SnGe in P63/mmc
functional: DFT-PBE
volume: 25.1 Å^3/atom

β-copper pyrophosphate, +0.5% biaxial strain in the (100) plane
functional: DFT-PBEsol
remark: not the ground state
magnetization M: 0.17 μB/atom

NiMn in P4/mmm, tetragonal, on the lattice of IrMn
functional: LDA (VWN)
density of electronic states g(E) within roughly 0.2 eV on either side of the Fermi level: 1.088 states/eV per atom
⟨vF⟩: 3.130 10⁵ m/s
spin polarization near EF: -3.94 %
max. atomic spin moment ms: 3.334 μB

MoReS3Se, sheet, -1% biaxial strain in its plane
functional: DFT-PBE
density of electronic states g(E) within roughly 0.2 eV on either side of the Fermi level: 0.513 states/eV per atom
E_strain: 1.956 meV/atom
mean normal membrane stress (tension positive): -1.082 N/m

ordered GaTe0.5Se0.5 in P3m1, trigonal, -0.8% biaxial strain in the (0001) plane
functional: PBE+D3(BJ)
volume: 26.8 Å^3/atom

InVS2Se2 in P3m1, on the lattice of BiVS2Se2
functional: PBE+D3(BJ)
magnetization M: 0.14 μB/atom

ordered In0.5Ga0.5Te in I222, orthorhombic
functional: DFT-PBE
volume: 30.9 Å^3/atom

TiSe2 (titanium diselenide) in Fm-3m, cubic, at 2 GPa
functional: DFT-PBE
volume: 20.8 Å^3/atom
experimental value: TiSe2 (P-3m1) at ambient pressure: volume 21.80 Å³/atom (diffraction)

K2AgVSe4 in Fddd
functional: DFT-PBE
calculated min. direct gap: 1.092 eV

MgZn3Se4 in P3m1, +4.5% biaxial strain in the (0001) plane, other dimensions held
functional: PET-OMAD-S (machine-learned potential)
E_strain: 35.72 meV/atom
mean in-plane stress σ∥ (positive = tensile): 4.947 GPa

rock salt strontium oxide
functional: DFT-PBE
unit-cell parameter a: 5.205 Å
ρ: 4.880 g/cm3
⟨dNN⟩: 2.603 Å
experimental value: a = 5.16 Å (powder, X-ray diffraction), density 4.99 g/cm³ (cubic, single crystal, 300 K)

Ba2HfRuO6 in Fm-3m, +1.5% uniaxial strain along [001], other dimensions held
functional: DFT (r2SCAN)
⟨dNN⟩: 2.198 Å
min. Hf–1NN distance: 2.070 Å
maximum distance from Hf to its first-shell neighbors: 2.098 Å